At the PBEsol level, NbWGeSi3 in Amm2 (+3.6% biaxial strain in the (100) plane) shows a volume of 15.2 Å³ per atom.
According to PBE, IrCoNiSi6 in I4mm has a volume of 13.9 Å³ per atom.
According to SevenNet-l3i5 (machine-learned potential), cubic ZrSnO₃ in Pm3̄m (started as Pm-3m) has a volume of 14.8 Å³ per atom.
According to PET-OMat-S (machine-learned potential), Ti3Se2O4 in C2 (-3% biaxial strain in the (001) plane) has a volume of 24.7 Å³ per atom.
According to EAM (force field), L11 NiCu in R-3m has a volume of 11.3 Å³ per atom.
According to PET-OMat-S (machine-learned potential), rhombohedral ordered Hg₀.₅Zn₀.₅S in R3m has a volume of 23.4 Å³ per atom.
According to PBE, cubic Mn₂ZnTe₄ in Fd3̄m (-1.5% biaxial strain in the (111) plane) has a volume of 26.6 Å³ per atom.
According to PET-OMAD-S (machine-learned potential), orthorhombic Al₂InSb₃ in Imm2 has a volume of 30.8 Å³ per atom.
At the LDA level, monoclinic indium disilicate (In₂Si₂O₇) in C2/m (-3% biaxial strain in the (100) plane) shows a volume of 11.3 Å³ per atom. Experimentally, unstrained In2Si2O7 (C2/m) has a volume of 11.89 Å³/atom (300 K, diffraction).
At the PBEsol level, WGeSi in C2/m (+1.2% biaxial strain in the (010) plane) shows a volume of 14.4 Å³ per atom.
According to r²SCAN, MnAu in Pm-3m (remark: not the ground state) has a volume of 16.5 Å³ per atom.
According to PET-OMat-S (machine-learned potential), NaBaZrBiO6 in F-43m has a volume of 15.0 Å³ per atom.
According to r²SCAN, L12 Pt₃Pd has a volume of 15.2 Å³ per atom.
At the r²SCAN level, orthorhombic As₃N₅ in Imm2 (+1.2% biaxial strain in the (100) plane) shows a volume of 11.6 Å³ per atom.
According to MACE-MPA-0 (machine-learned potential), rhombohedral PbSnSTe in R3m has a volume of 33.9 Å³ per atom.
At the PET-OMAD-S (machine-learned potential) level, trigonal VSiC₂ in P3m1 (+1.6% biaxial strain in the (0001) plane) shows a volume of 11.1 Å³ per atom.